ScNb2B6 (P6/mmm) was studied in r²SCAN, where its average volume per atom equals 9 Å^3/atom.

Li2Sr5Ca10Si4S18 (P3m1) was studied in r2SCAN+rVV10, where its average volume per atom equals 23 Å^3/atom.

SSeSi (P3_221) was studied in r²SCAN, where its average volume per atom equals 39 Å^3/atom.

Bi2GaO6 (P4_2/mnm) was studied in r²SCAN, where its average volume per atom equals 13 Å^3/atom.

Within r²SCAN, N5Ti4 (Cmcm) is found to have an average volume per atom of 10 Å^3/atom.

BeOs (P-6m2) was studied in r²SCAN, where its average volume per atom equals 12 Å^3/atom.

Ba2NbO6Ta (Fm-3m) was studied in r2SCAN+rVV10, where its average volume per atom equals 14 Å^3/atom.

MoP2S2 (P3m1) was studied in HSE06+D3, where its average volume per atom equals 18 Å^3/atom.

PtRb2Se2 (Immm) was studied in r2SCAN+rVV10, where its average volume per atom equals 29 Å^3/atom.

Ag8Ba (Cmcm) was studied in r²SCAN, where its average volume per atom equals 22 Å^3/atom.

PbC2NH8I2Br (P1) was studied in optB86b-vdW, where its average volume per atom equals 17 Å^3/atom.

Within r²SCAN, Hf7STe2 (R-3m) is found to have an average volume per atom of 22 Å^3/atom.

Within r²SCAN, Ba8Bi6O21 (P-1) is found to have an average volume per atom of 17 Å^3/atom.

Within r²SCAN, Mg3Nb2O8 (C2/m) is found to have an average volume per atom of 12 Å^3/atom.

Within r2SCAN+rVV10, NaDyS2 (R-3m) is found to have an average volume per atom of 22 Å^3/atom.

Within r2SCAN+D4, MoSi2 (P6_3/mmc) is found to have an average volume per atom of 15 Å^3/atom. Measurements on MoSi2 (I4/mmm) find a volume of 13.42 Å³/atom (diffraction).

Within r2SCAN+U, O5V2 (C2/m) is found to have an average volume per atom of 14 Å^3/atom. In experiments on O5V2 (Pmmn), the volume is 12.91 Å³/atom (diffraction).

Within r2SCAN+rVV10, GePtS (P2_13) is found to have an average volume per atom of 17 Å^3/atom.

Within r²SCAN, KO3Tl5 (P2/m) is found to have an average volume per atom of 24 Å^3/atom.

Within r2SCAN+rVV10, F2Zr (P6_3/mmc) is found to have an average volume per atom of 14 Å^3/atom.

CeMnO3 perovskite (Pnma) was studied in r²SCAN, where its average volume per atom equals 12 Å^3/atom.

Within r²SCAN, LiLuO6Ti2 (Pmc2_1) is found to have an average volume per atom of 11 Å^3/atom.

Li2Sn2TeSe2 (R-3m) was studied in r2SCANh, where its average volume per atom equals 25 Å^3/atom.

Within r²SCAN, Ga5Ta2Zn (P-4m2) is found to have an average volume per atom of 15 Å^3/atom.

L12 FePd3 (Pm-3m) was studied in r²SCAN, where its average volume per atom equals 14 Å^3/atom.

Within GGA-PBEsol, ReRuSi2 (Fm-3m) is found to have an average volume per atom of 13 Å^3/atom.

Within r²SCAN, NTc3 (P6_3/mmc) is found to have an average volume per atom of 12 Å^3/atom.

Mo2Te6Ti (Cm) was studied in r2SCAN+rVV10, where its average volume per atom equals 26 Å^3/atom.

Within r²SCAN, Cu3Ga2Sc (P-3m1) is found to have an average volume per atom of 15 Å^3/atom.

CdP2Si (Pna2_1) was studied in r²SCAN, where its average volume per atom equals 21 Å^3/atom.

Br16Cd3Zn5 (P2/m) was studied in r2SCAN+rVV10, where its average volume per atom equals 26 Å^3/atom.

AgPt2Ra2 (Immm) was studied in GGA-PBEsol, where its average volume per atom equals 27 Å^3/atom.